Computed values

Compound & Space group & System & lab value & Method & Remark & Result \\
\hline
GaSb (gallium antimonide) & - & at 4 GPa & GaSb (F-43m) at ambient pressure: longitudinal speed of sound = 4.3 km/s, transverse speed of sound = 2.52 km/s, Debye temperature = 265 K & PET-OMAD-S (machine-learned potential) & - & longitudinal wave speed cL in a polycrystal 4.120 km s⁻¹; transverse acoustic velocity vT in polycrystalline form 2.082 km s⁻¹; Debye temperature from elastic constants 232.8 K \\
AlN (aluminum nitride) & - & - & formation enthalpy = -302 kJ/mol & SevenNet-0 (machine-learned potential) & - & E_form -1.45 eV atom⁻¹ \\
graphite (carbon) & P6₃/mmc & +0.5% biaxial strain in the (0001) plane & unstrained C (P63/mmc): volume = 8.82 Å³/atom (diffraction) & GFN1-xTB (tight binding) & - & atomic volume 8.6 Å^3/atom \\
TiVB2 & P4/mmm & on the lattice of TiVC2 & - & DFT-PBEsol & without LO-TO splitting & highest-frequency Γ mode without LO–TO splitting 788 cm⁻¹ \\
In1 Nb1 & Pm3̄m & - & - & DFT-PBE & - & atomic volume 19.8 Å^3/atom \\
CdO & Fm-3m & - & volume = 12.94 Å³/atom (diffraction) & PBE+D3 & - & atomic volume 13.3 Å^3/atom \\
cubic boron arsenide & F4̄3m & +1.2% biaxial strain in the (111) plane & unstrained BAs (F-43m): volume = 13.63 Å³/atom (diffraction) & GFN1-xTB (tight binding) & - & atomic volume 13.3 Å^3/atom \\
Ge1 Pt1 Zr1 & F4̄3m & - & - & DFT (LDA) & - & directional harmonic mean hole mass ⟨1/mh*⟩⁻¹ 0.403 m0; Hill shear modulus 67.34 GPa; Young's modulus E in the Hill approximation 178.1 GPa; C11 234.1 GPa; C12 133.6 GPa \\
AlB2-type magnesium diboride & P6/mmm & - & volume = 9.68 Å³/atom (diffraction) & DFT-PBE & - & atomic volume 9.6 Å^3/atom \\
ordered Al₀.₂₅Ga₀.₇₅P & I4̄2m & - & - & HSE06@PBE & - & calculated band gap 2.28 eV \\
TaNbMo & P3m1 & - & - & DFT-r2SCAN & - & bulk resistivity × MFP, basal plane 6.045 10⁻¹⁶ Ω m²; ρλ product along [001] 6.472 10⁻¹⁶ Ω m²; νH 0.371; longitudinal wave speed cL in a polycrystal 4.911 km s⁻¹; transverse acoustic velocity vT in polycrystalline form 2.223 km s⁻¹; Debye temperature from elastic constants 289.4 K \\
Mo2 Nb1 W1 & Fm3̄m & on the lattice of TaNbMo2 & - & DFT-PBEsol & doubtful & N(E) within ~0.2 eV of EF 0.462 states/eV per atom \\
SrIr2 & Fd-3m & +3% biaxial strain in the (001) plane & - & DFT-PBE & - & N(E) within ~0.2 eV of EF 1.075 states/eV per atom \\
Al1 Co1 Hf1 Rh1 & P4mm & on the lattice of TiRhCoAl & - & DFT-r2SCAN & - & N(E) within ~0.2 eV of EF 0.507 states/eV per atom; average electron speed at the Fermi level 3.677 10⁵ m/s \\
Rb₂PbCl₆ (rubidium hexachloroplumbate) & Fm3̄m & - & volume = 29.43 Å³/atom (diffraction) & DFT-PBEsol & - & atomic volume 29.4 Å^3/atom \\
marcasite-type iron diselenide & - & +2% uniaxial strain along [001] & FeSe2 (oP6, Pnnm): a = 4.8 Å (on the paper's own axes); unstrained FeSe2 (Pnnm): density = 7.134 g/cm³ (300 K) & DFT-PBEsol & - & lattice parameter a 4.690 Å; lattice constant b 5.685 Å; c 3.620 Å; ρ 7.357 g/cc; mean NN distance 2.327 Å; shortest Se nearest-neighbour distance 2.327 Å \\
wurtzite boron phosphide & - & - & BP (F-43m): volume = 11.77 Å³/atom (diffraction) & MS2 & - & atomic volume 11.6 Å^3/atom \\
AuCu3-type YIn3 & Pm-3m & -1.5% biaxial strain in the (001) plane & unstrained YIn3 (Pm-3m): resistivity = 8 μΩ cm (single crystal, 295 K, four-wire resistance) & DFT-PBEsol & - & electrical resistivity at 300 K 12.0 uOhm cm \\
Al2 Pt1 Rh1 & P4/mmm & - & - & DFT-PBE & - & lowest zone-centre optic mode frequency (negative when imaginary) 95.58 cm⁻¹ \\
hcp cadmium & - & - & - & PW91 & - & bulk resistivity × MFP, basal plane 10.70 10⁻¹⁶ Ω m²; ρλ product along [001] 10.02 10⁻¹⁶ Ω m² \\
ordered Mg₀.₅Zn₀.₅O & R3̄m & +0.75% biaxial strain in the (11-20) plane & - & DFT-PBEsol & - & c 14.73 Å; ρ 5.242 g/cc; mean NN distance 2.114 Å; shortest Zn nearest-neighbour distance 2.143 Å; distance from zinc to the furthest atom in its first coordination sphere 2.159 Å; strain component in the direction normal to (112̄0) -0.490 % \\
As1 B3 N2 & I4̄m2 & -2% uniaxial strain along [100] & - & PET-MAD-S 1.6+D3(BJ) (machine-learned potential) & - & strain energy Es 4.082 meV atom⁻¹; σ (uniaxial, tension positive) -7.759 GPa \\
Li2PdH2 & I4/mmm & - & - & DFT-PBEsol & - & phonon-limited basal-plane resistivity at 300 K 7.495 uOhm cm; phonon-limited electrical resistivity ρc at 300 K 96.21 uOhm cm; EPC constant λ 0.160; electron mean free path at 300 K 33.62 nm \\
LiN₃ (lithium azide) & R3̄m & - & - & DFT-PBEsol & - & lowest zone-centre optic mode frequency (negative when imaginary) 114.5 cm⁻¹; mean clamped-ion dielectric constant 2.830; n∞ (orientational average) 1.682; ne − no 0.566 \\